rhombohedral ZnSiN2 in R3m by PBE => lattice constant a 3.085 Å, lattice constant c 15.69 Å
orthorhombic PtAgCuZn in Pmm2 by optB88-vdW => computed band gap 0.0 eV
trigonal HfO2 in P-3m1, freestanding sheet, 3 ML by LDA (VWN) => computed smallest direct gap 4.726 eV; vs experimental value: bulk HfO2 (monoclinic, P21/c): smallest direct gap = 5.61 eV (powder, 300 K, diffuse reflectance)
rock-salt NbC(001) surface, d_slab = 11.1 Å by r2SCAN => work function 3.6 eV; vs experimental value: NbC (Fm-3m): work function = 4.02 eV (298 K)
trigonal Ir2RhAl3 in P-3m1 by PBE => computed band gap 0.0 eV
MoSe2, Ta_Mo in a sheet, in-plane biaxial strain ε = +0.5%, substitution fraction 1/12 by PBEsol => computed widest gap near the Fermi level 1.477 eV, computed gap between filled and empty levels 0.000 eV
SrPbHfTiO6 in Pmmm by LDA+U (remark: doubtful) => mean electron mass 0.74 m_e
Ta2As3P in Cm, neutral Ta vacancy (next to 5 As, 3 P and 1 Ta), 36-atom cell by PBEsol => computed gap between filled and empty levels 0.000 eV
monoclinic Sn3Te2(010) surface in P21/m, d_slab = 6.0 Å by MACE-MPA-0 (machine-learned potential) => surface energy 0.2 J/m2
hexagonal CdZn2O3 in P63mc, V_O^{×} (next to 1 Cd and 3 Zn), supercell of 36 atoms by PBEsol => mean outward shift of the defect site's first shell of neighbours -0.158 Å, largest shift of a host atom 0.478 Å
PtNiSi2 in P4mm, (110) surface, 4.6 Å film by WC => work function 4.9 eV
AuSbS2 in P4mm by PET-MAD-S 1.6 (machine-learned potential) (remark: doubtful: it includes the strain energy of another functional's geometry) => energy of formation 0.0 eV/atom
B4 ZnO by PBEsol => lattice constant a 3.232 Å, lattice constant c 5.217 Å, density 5.727 g/cm³, mean distance to the nearest neighbour 1.970 Å, shortest distance between two atoms 1.970 Å; vs experimental value: a = 3.25, c = 5.21 Å (wurtzite, 300 K), density = 5.606 g/cm³ (zincite)
δ′-NbN in P63/mmc, V_Nb^{×}, in the nitrogen-rich limit, using a cell of 36 atoms by PBE => defect formation energy -0.4 eV
tetragonal YFe2Si2(100) surface in I4/mmm, d_slab = 5.9 Å by PBEsol (remark: doubtful) => mean distance to the nearest neighbour 2.391 Å, distance between the film's outermost nuclei 3.987 Å, shortest distance between two atoms 2.200 Å
tetragonal Ba2TiTaO6 in P4/mmm, V_O^{×} (next to 2 Ta), pure-element reservoirs, 30-atom supercell by PBEsol => defect formation energy 6.7 eV